Calculated properties

crystal  space group  case  functional  remark  result  expt.
Sb2TeSe  P3m1  -  r²SCAN+rVV10  -  calculated band gap 0.18 eV  -
MoW4N5  P-6m2  under uniaxial strain of +1% in the [0001] direction  DFT-PBEsol  -  average volume per atom 10.1 A^3/atom  -
AlB5N3Sb3  C2  -  PET-MAD-S 1.6+D3(BJ) (machine-learned potential)  -  average volume per atom 18.3 A^3/atom  -
silicon carbide  I-4m2  (001) in-plane biaxial strain of -2%  DFT (r2SCAN)  doubtful  elastic strain energy 6.058 meV/atom  -
SnMgS2  P4/mmm  cell parameters taken from MgSnSe2  MACE-MPA-0 (machine-learned potential)  -  G_H 18.10 GPa; Hill Young's modulus E_H 46.21 GPa; elastic constant C11 60.18 GPa; elastic constant C12 18.07 GPa; elastic constant C13 25.74 GPa; elastic constant C33 50.64 GPa  -
Co4SiGe  P-6m2  -  DFT-PBE  -  average volume per atom 11.1 A^3/atom  -
Sr2Mn2O5  P4/mmm  started as Cmmm  DFT (LDA)  not the ground state  mean density of states in a window of roughly ±0.2 eV centred on E_F 0.141 states/eV per atom; spin polarization near the Fermi level 27.79 %; maximum local spin moment 3.127 μ_B  Sr2Mn2O5 (Pbam): ordered moment = 3.44 μB (for Mn, 20 K, neutron powder diffraction)
Zr2HfPb3O9  Cmmm  -  DFT-PBEsol  doubtful  hole eff. mass (directional harmonic avg.) 0.503 m_0  -